DFT results

## Ti₂Si₃ [P6₃/mmc]
PBEsol+DMFT results
calculated band gap: 0.00 eV

## CaAg2SnSe4 [I-4]
GW (G₀W₀@r²SCAN) results
calculated smallest direct gap: 1.593 eV

## Hf₂ZrSiO₈ [I4̄2m], on the lattice of Hf2ZrGeO8
HSE06+BSE results
binding energy of the lowest direct exciton: 0.803 eV
refractive index at 589 nm with excitons: 2.149

## Sr₂CaZn₃ [P4/mmm]
HSE12 results
density of states within about 0.2 eV of the Fermi level: 0.566 states/eV per atom

## SrCa₂P₂ [P3̄m1]
r2SCAN results
formation energy: -1.35 eV/atom

## YScCSe [P63mc]
HSE06 results
volume: 18.2 Å³/atom

## BaCu₂InS₄ [I4̄2m]
r2SCAN results
remark: doubtful
resistivity at 300 K: 166.1 μΩ cm

## V2Al3 [P-1]
r2SCAN results
density of states within about 0.4 eV of the Fermi level: 0.410 states/eV per atom

## RbK₂LuBr₆ [R3]
r2SCAN results
remark: without LO-TO splitting
highest zone-center phonon: 165 cm-1

## TaGeP [P4/nmm]
PBEsol results
remark: without LO-TO splitting
highest zone-center phonon: 358 cm-1

## chalcopyrite silver indium ditelluride, +1.5% uniaxial strain along [110]
HSE06 results
remark: without LO-TO splitting
highest zone-center phonon: 165 cm-1
measured: unstrained AgInTe2 (I-42d): highest zone-centre phonon = 168 cm⁻¹ (far-infrared reflectivity)

## La₂VNiO₆ [R3̄]
PBEsol results
remark: not the ground state; without LO-TO splitting
highest zone-center phonon: 614 cm-1

## Pt2CoAl [P4/mmm]
HSE12 results
elastic constant C13: 167.8 GPa
elastic constant C33: 279.5 GPa
elastic constant C44: 104.3 GPa
largest spin moment on one atom: 2.114 μB
Poisson's ratio (Hill average): 0.302
longitudinal speed of sound in a polycrystal: 4.830 km/s

## Nb₂V₄N₃ [C2]
r2SCAN results
density: 6.967 g/cm³
mean distance to the nearest neighbour: 2.007 Å
lattice constant a: 5.009 Å
lattice constant b: 8.740 Å
lattice constant c: 4.703 Å
β of the conventional cell: 92.15 °

## Na2PdC2 [P-3m1]
HSE06 results
lattice constant a: 4.481 Å
lattice constant c: 5.253 Å
density: 3.207 g/cm³
mean distance to the nearest neighbour: 1.957 Å
shortest distance from Pd to its first shell of neighbours: 1.999 Å
longest distance from Pd to its first shell of neighbours: 1.999 Å
measured: a = 4.464 Å (powder diffraction)

## Al₃BP₃Sb [Amm2]
RS-DDH results
calculated band gap: 1.40 eV

## YBi₃O₄Se₂ [Amm2]
HSE06 results
highest zone-centre vibration of the computed cell: 530.9 cm⁻¹
energy of mixing from Bi2O2Se and Y2O2Se in the I4/mmm structure: 0.347 meV/atom

## AlZn [I4₁/amd]
HISS results
density of states within about 0.2 eV of the Fermi level: 0.259 states/eV per atom
mean Fermi velocity: 17.45 10⁵ m/s

## eta-trimanganese dinitride [I4/mmm]
MS-B86bl results
magnetic moment: 0.00 μB/atom

## RuIr₃ [Cmmm]
BEEF-vdW results
density of states within about 0.2 eV of the Fermi level: 0.968 states/eV per atom
mean Fermi velocity: 6.346 10⁵ m/s

## CdZn2S3 [Cmc21]
r2SCAN results
volume: 21.4 Å³/atom

## GeAs₂Te₄ [R3̄m], +2.4% biaxial strain in the (0001) plane, other dimensions held
rVV10 results
remark: without LO-TO splitting
highest zone-center phonon: 169 cm-1

## In₇PAs₆ [R3m]
LDA results
remark: doubtful: it includes the strain energy of another functional's geometry
formation energy: -0.20 eV/atom

## Hf₂MoAu [Fm3̄m]
HSE06 results
density of states within about 0.2 eV of the Fermi level: 0.685 states/eV per atom
mean Fermi velocity: 4.779 10⁵ m/s
shear modulus (Hill average): 64.87 GPa
Young's modulus (Hill average): 172.2 GPa
elastic constant C11: 237.0 GPa
elastic constant C12: 131.4 GPa